First-principles data

Q: What does DFT-PBE give for IrTe2 in P-3m1 (+1.5% biaxial strain in the (11-20) plane)?
A: The density of states within about 0.2 eV of the Fermi level is 0.581 states/eV per atom and the mean Fermi velocity is 5.483 10⁵ m/s.

Task: estimate the SevenNet-0 (machine-learned potential) result for Na6PBi in P-6m2, no. 187.
Answer: volume 27.9 Å³ per atom

In the lab, Ni (Fm-3m) shows a C12 of 147 GPa (single crystal, bulk value, ultrasonic), a C44 of 118.5 GPa (single crystal, 298 K, demagnetised) and an ordered moment of 0.6 μB (for Ni, reduced to saturation at 0 K).
Task: estimate the optB86b-vdW result for fcc nickel.
Answer: elastic constant C12 172.1 GPa, elastic constant C44 134.8 GPa and largest spin moment on one atom 0.614 μB

Experiment gives unstrained MgTe (F-43m) a band gap of 3.6 eV.
Q: What does DFT-PBE give for magnesium telluride in Fm-3m, no. 225 (+1.5% (001) biaxial strain)?
A: The calculated band gap is 0.33 eV.

Task: estimate the PBE+D3(BJ) result for NbSSe in P63mc, no. 186.
Answer: density 5.613 g/cm³, mean distance to the nearest neighbour 2.508 Å, lattice constant a 3.364 Å, lattice constant c 12.31 Å and mean distance from the Nb site to its 6 nearest neighbours 2.532 Å

Task: estimate the WC result for HfZr2TiS8 in P-42m, no. 111.
Answer: volume 19.5 Å³ per atom

Task: estimate the DFT-PBE result for ordered Sn0.5Ge0.5Te in Imma, no. 74.
Answer: calculated band gap 0.00 eV

Task: estimate the DFT-PBEsol result for CuTlF4 in R-3m, no. 166.
Answer: formation energy -1.50 eV per atom